Calculated properties

Formula, Symmetry, System, Functional, Volume per atom [Å^3/atom], experiment
C10H24P2O4, C2/m, under 2 GPa pressure, r²SCAN+D3(BJ), 8.1, -
Al4SnRhSc, P4/mmm, (100)-plane biaxial strain: +1%, HISS, 17.9, -
MgAs4O8, P-1, -, r²SCAN+D3(BJ), 13.6, -
Ir6WNb, P-3m1, -, PET-OMat-S (machine-learned potential), 14.9, -
Fe4Pt5Ni, P4/mmm, at 6 GPa, PBEsol, 13.0, -
Cd4SSe2Te, Amm2, under 8 GPa pressure, r2SCAN, 26.0, -
Ni4PdAuFe2, P4/mmm, -, SevenNet-0 (machine-learned potential), 12.9, -
Au2LuYBa2Te6, C2/m, -, PET-OMat-S (machine-learned potential), 32.5, -
Al5Mo, R32, -, HSE06, 15.2, Al5Mo (R-3c): volume 15.47 Å³/atom (diffraction)
PbAg2S3, Cmc2_1, -, r2SCAN, 25.4, -
PtRu9, P-6m2, -, MACE-MPA-0 (machine-learned potential), 14.0, -
O'3-sodium nickelate, C2/m, (001)-plane biaxial strain: -1.5%, r2SCAN, 9.5, unstrained NaNiO2 (C2/m): volume 9.98 Å³/atom (diffraction)
Al4RhRu2, R-3m, -, HSE06, 14.5, -
Ag2HgBr2I2, P1, -, GFN1-xTB (tight binding), 35.3, -
Pb2Bi2O7, Fd-3m, -, MACE-MPA-0 (machine-learned potential), 15.1, -
Cr2MoNbC2, Pm, -, r2SCAN, 11.5, -